DFT-PBE predicts that CsCl-type TiRu (+1.2% biaxial strain in the (111) plane) has a cell volume per atom of 14.8 Å3/atom. Experiment gives unstrained TiRu (Pm-3m) a volume of 14.42 Å³/atom (diffraction). DFT-PBE predicts that Cs<sub>2</sub>Sn<sub>4</sub>Cl<sub>5</sub>Br<sub>5</sub> (space group Cm, #8) (+2.4% uniaxial strain along [100], other dimensions held) has a strain-induced change in total energy of 0.312 meV/atom and a uniaxial tensile stress (negative in compression) of 0.265 GPa. EAM (force field) gives Co<sub>2</sub>PtNi (space group Cmmm, #65) (-2.25% uniaxial strain along [001]) a strain-induced change in total energy of 3.360 meV/atom and a uniaxial tensile stress (negative in compression) of -4.159 GPa. DFT (r2SCAN) gives Co<sub>2</sub>NiRh<sub>2</sub>CuAl<sub>6</sub> (space group Pmm2, #25) a D(E) averaged from about 0.4 eV below to about 0.4 eV above E<sub>F</sub> of 0.330 states/eV per atom. DFT-PBEsol gives Ca<sub>3</sub>CTe (space group Pm-3m, #221) (-1.5% uniaxial strain along [001]) (remark: without LO-TO splitting) a maximum zone-center phonon frequency (no LO-TO splitting) of 391 cm^-1. DFT (LDA) predicts that B1 lead selenide has a cell volume per atom of 27.0 Å3/atom. Experimentally, it has a volume of 28.71 Å³/atom (diffraction). DFT (r2SCAN) predicts that Ru<sub>2</sub>CoNi (space group P3m1, #156) has a D(E) averaged from about 0.2 eV below to about 0.2 eV above E<sub>F</sub> of 0.987 states/eV per atom, a spin polarization near E<sub>F</sub> of -23.38 % and a max. atomic spin moment m<sub>s</sub> of 1.891 μB. PBE+D3(BJ) gives matlockite-type bismuth oxyiodide (-0.8% biaxial strain in the (001) plane) (remark: without LO-TO splitting) a maximum zone-center phonon frequency (no LO-TO splitting) of 435 cm^-1.